{"formula": "cubic silicon nitride", "xc": "optB86b-vdW", "lattice parameter a [Å]": 7.775, "expt.": "a = 7.738 Å (spinel-type high-pressure modification)"}
{"formula": "hexagonal Ni2Mo3O8", "sg": "P6_3mc", "xc": "revPBE", "remark": "in its own antiferromagnetic order", "net spin moment [μB per atom]": 0.00}
{"formula": "SrB6", "sg": "Pm-3m", "xc": "vdW-DF3-opt2", "cell volume per atom [Å3/atom]": 10.4}
{"formula": "trigonal cesium hexafluorohafnate", "sg": "P-3m1", "xc": "GGA-PBEsol", "remark": "the highest polar mode's", "Γ-point TO mode frequency [cm⁻¹]": 461}
{"formula": "tetragonal mercurous fluoride", "sg": "I4/mmm", "xc": "r2SCANh", "calculated band gap [eV]": 2.40}
{"formula": "monoclinic NaCeP2Se6", "sg": "P2_1/c", "xc": "optB88-vdW", "spin magnetic moment μ_S on the cerium atom [Bohr magnetons]": 1.00}
{"formula": "cubic Mn3Al2Si3O12", "sg": "Ia-3d", "xc": "r2SCAN+D3", "remark": "D3 may have made this false", "lattice parameter a [Å]": 11.569, "expt.": "a = 11.621 Å (garnet, 298 K, X-ray diffraction)"}
{"formula": "marcasite-type RuSb2", "sg": "Pnnm", "case": "on the r2SCAN structure", "xc": "LC-ωPBE", "calculated band gap [eV]": 4.59, "expt.": "band gap 0.33 eV (electrical transport)"}